{"formula": "Ga3CuO6", "sg": "Pmna, No. 53", "xc": "r2SCAN meta-GGA", "ΔHf [eV/atom]": -1.6}
{"formula": "Co4Ni7PdH", "sg": "P4/mmm", "xc": "r2SCAN meta-GGA", "ΔHf [eV/atom]": 0.0}
{"formula": "Zn2Cu3O5", "sg": "I4/mmm, No. 139", "xc": "r2SCAN meta-GGA", "ΔHf [eV/atom]": -1.0}
{"formula": "PtNiZnMgS4", "sg": "P1, No. 1", "xc": "r2SCAN+rVV10", "ΔHf [eV/atom]": -0.7}
{"formula": "MnSr2BaPHF4", "sg": "R3m, No. 160", "xc": "r2SCAN meta-GGA", "ΔHf [eV/atom]": -2.8}
{"formula": "C6H4N6Se2", "sg": "P-1, No. 2", "xc": "r2SCAN+D4", "ΔHf [eV/atom]": 0.2}
{"formula": "HfCuIn", "sg": "F-43m", "xc": "DFT (PBEsol)", "ΔHf [eV/atom]": -0.2}
{"formula": "WAl2As4", "sg": "P1", "xc": "r2SCAN+rVV10", "ΔHf [eV/atom]": -0.3}
{"formula": "Co3La4IO14", "sg": "P1, No. 1", "xc": "r2SCAN+U", "ΔHf [eV/atom]": -2.2}
{"formula": "NbInO3", "sg": "Fd-3m, No. 227", "xc": "r2SCAN meta-GGA", "ΔHf [eV/atom]": -2.3}
{"formula": "Al9P", "sg": "Pmm2, No. 25", "xc": "r2SCAN meta-GGA", "ΔHf [eV/atom]": 0.0}
{"formula": "V5O12", "sg": "I-4, No. 82", "xc": "r2SCAN meta-GGA", "ΔHf [eV/atom]": -2.5}
{"formula": "CoVNb", "sg": "Imma, No. 74", "xc": "r2SCAN meta-GGA", "ΔHf [eV/atom]": -0.1}
{"formula": "Zr2SrBaO6", "sg": "I-42m, No. 121", "xc": "r2SCAN meta-GGA", "ΔHf [eV/atom]": -3.6}
{"formula": "Ca2Pd2O5", "sg": "Pm", "xc": "r2SCAN meta-GGA", "ΔHf [eV/atom]": -1.8}
{"formula": "In3WO6", "sg": "P-1", "xc": "HSE06 hybrid DFT", "ΔHf [eV/atom]": -1.5}
{"formula": "ZnO", "sg": "Cmcm, No. 63", "measured": "ZnO (wurtzite, P63mc): formation enthalpy = -350.2 kJ/mol", "xc": "r2SCAN meta-GGA", "ΔHf [eV/atom]": -1.5}
{"formula": "BeNi2Si2", "sg": "P-3m1, No. 164", "xc": "r2SCAN meta-GGA", "ΔHf [eV/atom]": -0.5}
{"formula": "PdYSbO5", "sg": "P21/c, No. 14", "case": "no spin", "xc": "r2SCAN meta-GGA", "ΔHf [eV/atom]": -2.0}
{"formula": "IrOsTi3", "sg": "P4mm, No. 99", "case": "no spin", "xc": "r2SCAN meta-GGA", "ΔHf [eV/atom]": -0.8}
{"formula": "ZnAgCoMoVSi", "sg": "P4/nmm, No. 129", "xc": "r2SCAN meta-GGA", "ΔHf [eV/atom]": -0.1}
{"formula": "Sn2ZrHfO6", "sg": "Pc, No. 7", "xc": "r2SCAN+rVV10", "ΔHf [eV/atom]": -2.8}
{"formula": "PuTh2La2", "sg": "R-3m, No. 166", "xc": "r2SCAN meta-GGA", "ΔHf [eV/atom]": 0.0}
{"formula": "Fe6Bi5CsO17", "sg": "C2, No. 5", "xc": "r2SCAN+rVV10", "ΔHf [eV/atom]": -1.4}
{"formula": "Sc3FeO6", "sg": "C2, No. 5", "xc": "r2SCAN+U", "ΔHf [eV/atom]": -3.4}
{"formula": "AlNiCo3Si3", "sg": "R3, No. 146", "xc": "r2SCAN meta-GGA", "ΔHf [eV/atom]": -0.5}
{"formula": "K2SiC23NPF12", "sg": "P1, No. 1", "xc": "r2SCAN+rVV10", "ΔHf [eV/atom]": -1.2}
{"formula": "GaYSr2O5", "sg": "P4/nmm, No. 129", "case": "no spin", "xc": "r2SCAN+U", "ΔHf [eV/atom]": -3.1}
{"formula": "CuNa4O3", "sg": "Immm, No. 71", "xc": "HSE06 hybrid DFT", "ΔHf [eV/atom]": -1.1}
{"formula": "AuYBaTe2Se", "sg": "Cmcm, No. 63", "xc": "r2SCAN+rVV10", "ΔHf [eV/atom]": -1.5}
{"formula": "MnBiO2F", "sg": "Cm, No. 8", "xc": "r2SCAN+rVV10", "ΔHf [eV/atom]": -1.9}
{"formula": "Nb4Fe2Ge", "sg": "P6/mmm", "xc": "DFT (PBEsol)", "ΔHf [eV/atom]": -0.3}